Task: estimate the rMS-RPBEl result for potassium cyanamide (K2CN2) (C2/m).
Answer: calculated band gap 3.5 eV

Q: What does HSE06 give for Cd2Sn2As2BiSb (C2) (remark: doubtful: the gap is so narrow that the bands may be crossed or inverted)?
A: The calculated band gap is 0.1 eV.

Task: estimate the vdW-DF2 result for Al3ScN4 (P3m1) (+1% equibiaxial strain in (0001), other strain components zero).
Answer: calculated band gap 3.0 eV

Task: estimate the MS1 result for Zr2N2O (I4/mmm).
Answer: calculated band gap 2.0 eV

Q: What does HSE06 give for SnBa2S4 (Ama2)?
A: The calculated band gap is 3.5 eV.

Q: What does HSE06 give for Bi2Sr4O (I4/mmm) (with the lattice vectors of Ca4Bi2O)?
A: The calculated band gap is 1.1 eV.

Q: What does HSE06 give for HgCaO2 (R-3m) (+1.5% [11-20] uniaxial strain)?
A: The calculated band gap is 3.9 eV.

Q: What does r2SCAN0 give for strontium aluminosilicate (SrAl2Si2O8) (P-3) (with the lattice vectors of BaAl2Si2O8)?
A: The calculated band gap is 7.6 eV.

Q: What does HSE06 give for Al2Ga4P3As3 (P-4m2) (+3% [100] uniaxial strain)?
A: The calculated band gap is 1.8 eV.

Q: What does PBEsol give for TaRuAl (Cmcm)?
A: The calculated band gap is 0.0 eV.

Q: What does GW (G₀W₀@r2SCAN) give for ScCuTe2 (R3m)?
A: The calculated band gap is 0.9 eV.

Task: estimate the optB88-vdW result for Sc6CoNi3Zn2 (I4mm).
Answer: calculated band gap 0.0 eV

Q: What does DD-r2SCANH give for Be4CsP3 (P4/mmm) (+1% [100] uniaxial strain)?
A: The calculated band gap is 1.7 eV.

Q: What does WC give for molybdenum diphosphide (MoP2) (C2/m)?
A: The calculated band gap is 0.0 eV.
In experiments on MoP2 (orthorhombic Cmc21), the band gap is 0 eV (metallic, no gap).

Task: estimate the DD-PBE0 result for m-lanthanum niobate.
Answer: calculated band gap 5.9 eV
Measurements on it find a band gap of 4.35 eV (monoclinic fergusonite, powder, UV-vis diffuse reflectance).

Q: What does HSE06 give for GaCo2Ti (Fm-3m) (under biaxial strain of +4.5% in the (001) plane) (remark: doubtful)?
A: The calculated band gap is 0.0 eV.

Task: estimate the r2SCAN0 result for FeRbS2 (C2/c) (with the lattice vectors of RbFeSe2).
Answer: calculated band gap 3.7 eV

Task: estimate the HSE12 result for cesium hexafluoroosmate(V) (CsOsF6) (R-3m).
Answer: calculated band gap 4.4 eV

Q: What does r2SCAN+D3(BJ) give for AlSrF6 (Fm-3m) (under biaxial strain of +2.4% in the (001) plane)?
A: The calculated band gap is 0.0 eV.

Task: estimate the PBEsol result for Bi2InCa (C2/m).
Answer: calculated band gap 0.0 eV

Task: estimate the DD-r2SCANH result for kesterite Cu2ZnGeS4 (I-4).
Answer: calculated band gap 1.9 eV
Experiment gives Cu2ZnGeS4 (I-4) a band gap of 2.11 eV (10 K, optical transmission).

Task: estimate the HSE12+SOC result for Bi4O7 (P-1) (+2% equibiaxial strain in (001), other strain components zero).
Answer: calculated band gap 2.5 eV
As measured, unstrained Bi4O7 (P-1) has a band gap of 1.89 eV (optical gap quoted from earlier work).

Q: What does HSE06 give for Ni2CoMgC (P4/mmm)?
A: The calculated band gap is 0.0 eV.

Q: What does HSEsol give for Mg5HgCdS7 (R3m)?
A: The calculated band gap is 2.2 eV.

Task: estimate the HSE03 result for MoHfSi2C4 (P3m1).
Answer: calculated band gap 0.0 eV

Q: What does rVV10+SOC give for LaFClI (R3m)?
A: The calculated band gap is 2.3 eV.

Task: estimate the MS-PBEl result for Ga2In3P3Sb2 (R3m) (+1% [1-100] uniaxial strain).
Answer: calculated band gap 0.0 eV

Q: What does HISS give for LaHgHfBi3 (P21/m)?
A: The calculated band gap is 0.0 eV.

Q: What does HSE06 give for Mg2BaAs2O8 (R-3) (P = 4.5 GPa)?
A: The calculated band gap is 5.8 eV.

Task: estimate the HSE06+D3 result for Si2Se3S (P2_1).
Answer: calculated band gap 3.5 eV

Q: What does HSE06 give for TiHf3P4 (P3m1)?
A: The calculated band gap is 0.0 eV.

Task: estimate the BEEF-vdW result for RuZr2Si2 (Immm).
Answer: calculated band gap 0.0 eV